DFT results

Pd₂CaSi₂ [I4/mmm, No. 139], pressure: 6 GPa by DFT (LDA) -> density of states within about 0.2 eV of the Fermi level 0.532 states/eV per atom
CuAgGeS₃ [Cm, No. 8] by DFT-PBE -> formation energy -0.3 eV/atom
LaMnSi2 [P4/mmm] by DFT-PBE -> density of states within about 0.2 eV of the Fermi level 0.793 states/eV per atom, mean Fermi velocity 3.006 10⁵ m/s
HfMo2C2Si [P3m1] by DFT-r2SCAN (remark: doubtful: it includes the strain energy of another functional's geometry) -> formation energy -0.2 eV/atom
Ba2AlTaO6 [P4/mmm], +1.8% shear strain between [100] and [001] by DFT-r2SCAN (remark: doubtful) -> mean electron effective mass 0.44 m_e
TlI, two-dimensional (2D) nanosheet by LAK -> ionization energy 5.4 eV
frankdicksonite (BaF₂) by DFT-HSE06 -> calculated band gap 8.5 eV; vs measured: band gap 10.5 eV
AgTaP2 [R-3m] by DFT-PBE (remark: doubtful: the k-mesh, or the interpolation on it, may be too coarse) -> density of states within about 0.2 eV of the Fermi level 0.346 states/eV per atom
wurtzite MgO, strained +4.5% in shear between [11-20] and [1-100] by MACE-MPA-0 (machine-learned potential) -> energy relative to the unstrained cell 3.904 meV/atom, shear stress 2.275 GPa
AlGaNi₈Y₂ [Cmmm, No. 65], (010) in-plane biaxial strain of -0.5% by PET-OMat-S (machine-learned potential) -> energy relative to the unstrained cell 0.586 meV/atom, mean in-plane stress, positive in tension -1.365 GPa
cubic GaSb, (001) in-plane biaxial strain of +1% by SevenNet-l3i5 (machine-learned potential) -> energy relative to the unstrained cell 0.806 meV/atom, mean in-plane stress, positive in tension 0.439 GPa
HfZrTi2O8 [Pm] by DFT-PBEsol -> formation energy -3.3 eV/atom
Ge3Si3N8 [R3], -4.5% biaxial strain in the (0001) plane by DFT-PBEsol -> mean electron effective mass 0.39 m_e
TiZrO₄ [I4₁/a, No. 88] by DFT-PBE -> calculated smallest direct gap 3.347 eV; vs measured: TiZrO4 (alloy, Pbcn): band gap 3.65 eV (diffuse reflectance at room temperature)
ZrHfI₄Cl₄ [P2, No. 3] by PBE+D3(BJ) -> calculated smallest direct gap 1.941 eV
Pb₄HgPd [I422, No. 97], uniaxially strained by +1% along [001] by DFT-r2SCAN -> density of states within about 0.2 eV of the Fermi level 0.394 states/eV per atom, energy relative to the unstrained cell 0.232 meV/atom, uniaxial stress, positive in tension 0.373 GPa
InB₃Sb₄ [R3m, No. 160] by DFT-PBE -> volume 22 Å³/atom
PtCo₅Fe₄ [Cmmm, No. 65] by DFT-PBEsol -> volume 11 Å³/atom
Hf2TiMoSi4 [Pmm2] by DFT-PBE -> volume 16 Å³/atom
GeSb₂S₄, two-dimensional (2D) nanosheet, uniaxial strain ε_yy = -2.4%, y in-plane and ⊥ shortest lattice vector by rev-vdW-DF2 -> mean distance to the nearest neighbour 2.631 Å, height between the outermost atoms 10.15 Å, shortest distance from S to its first shell of neighbours 2.471 Å, longest distance from S to its first shell of neighbours 2.887 Å, transverse strain in the plane 0.827 %
Sr2TiRuO6 [I4/m], -2.4% biaxial strain in the (100) plane by DFT-PBE -> calculated band gap 0.0 eV
ZnMg₃O₄ [P4/mmm, No. 123] by TPSS (remark: doubtful: it includes the strain energy of another functional's geometry) -> energy relative to the R-3m structure -1.61 meV/atom
InAlYN₃ [P3m1, No. 156] by DFT-PBEsol (remark: without LO-TO splitting) -> highest zone-center phonon frequency 628 cm-1
BeSO₄ [F-43m, No. 216] by r2SCAN+rVV10 -> formation energy -1.9 eV/atom; vs measured: BeSO4 (α, I-4): formation enthalpy -288.05 kcal/mol (298 K)
In₂Ga₃Sb₅ [Imm2, No. 44] by PBE+D3 (remark: doubtful: it includes the strain energy of another functional's geometry) -> formation energy -0.1 eV/atom
HTT CuLa₂O₄, (110) in-plane biaxial strain of +3.6% by DFT-PBE -> density of states within about 0.2 eV of the Fermi level 0.156 states/eV per atom, energy relative to the unstrained cell 23.24 meV/atom, mean in-plane stress, positive in tension 7.291 GPa
Sn₂CGe [Pmm2, No. 25] by DFT-PBEsol -> volume 21 Å³/atom
RuTiO₃ [R3c, No. 161] by DFT-r2SCAN -> volume 10 Å³/atom
Zn₃MgO₄ [P3m1, No. 156], (11-20) in-plane biaxial strain of +1% by GW (G0W0 from PBE) -> calculated smallest direct gap 2.450 eV; vs measured: Zn3MgO4 (alloy, P63mc): band gap 3.83 eV (film, optical absorption)
TiTa2W2Cr [C2/m] by DFT-PBEsol (remark: without LO-TO splitting) -> highest zone-center phonon frequency 413 cm-1
Ga₂AlInO₆ [Cm, No. 8] by DFT-PBEsol -> lowest optical phonon at the zone centre (negative if imaginary) 66.52 cm⁻¹
orthorhombic tridymite (SiO2) [C2221], +1.5% uniaxial strain along [100], other dimensions held by DFT-PBE -> mean distance to the nearest neighbour 1.621 Å, shortest distance from Si to its first shell of neighbours 1.615 Å, longest distance from Si to its first shell of neighbours 1.627 Å